Formula & Space group & System & Method & Result & experiment \\
\hline
ZrHfO4 & C2 & - & DFT-PBE & formation energy from the elements -3.29 eV per atom & - \\
monoclinic ordered Mg$_{0.6}$Zn$_{0.4}$O & C2/m, no. 12 & under uniaxial strain of -3% in the [001] direction & DFT-PBE & CBM effective mass 0.29 m_0 & - \\
Al4N3P & P3m1 & - & PBE+D3(BJ) & average nearest-neighbour interatomic distance 1.990 Å; length of lattice vector a 3.124 Å; mean distance between the aluminum site and the 3 closest atoms 1.990 Å & - \\
rhombohedral Zn$_2$GaSc$_3$O$_8$ & R$\bar{3}$m, no. 166 & in the Zn$_2$GaAl$_3$O$_8$ lattice & DFT-PBEsol & static ε$_r$ 11.7 & - \\
orthorhombic TaIrSi$_2$ & Pmn2$_1$, no. 31 & - & DFT-PBEsol & DOS within ~0.2 eV of E$_F$ 0.403 states/eV per atom & - \\
rhombohedral magnesium metagermanate (MgGeO$_3$) & R32, no. 155 & under biaxial strain of +2.4% in the (0001) plane & DFT-PBEsol & calculated band gap 2.61 eV & unstrained MgGeO3 (Pbca): optical gap = 5.68 eV (polycrystal, 295 K, diffuse reflectance) \\
monoclinic FeCo$_4$ & C2/m, no. 12 & under uniaxial strain of +1% in the [100] direction & DFT-PBEsol & DOS within ~0.2 eV of E$_F$ 1.014 states/eV per atom; spin polarization P close to the Fermi level -66.38 %; maximum atom-resolved spin moment 2.484 μB; E(ε) − E(0) 1.087 meV per atom; σ$_{uniaxial}$ (tensile > 0) 3.328 GPa & - \\
tetragonal TaRu & - & under biaxial strain of +2% in the (110) plane & revTPSS & mean atomic volume 15.8 Å3/atom & unstrained TaRu (P4/mmm): volume = 15.79 Å³/atom (diffraction) \\
tetragonal MoCo & P4/mmm, no. 123 & - & DFT-PBE & formation energy from the elements 0.13 eV per atom & - \\
tetragonal Li$_2$LuInO$_4$ & I$\bar{4}$m2, no. 119 & - & HSEsol & calculated band gap 4.03 eV & - \\
monoclinic Li$_8$SrCaB$_4$O$_{12}$ & P2/m, no. 10 & - & DFT-PBEsol & CBM effective mass 0.60 m_0 & - \\
orthorhombic Zr$_2$GeSiO$_8$ & Cmmm, no. 65 & - & DFT-PBEsol & mean atomic volume 10.7 Å3/atom & - \\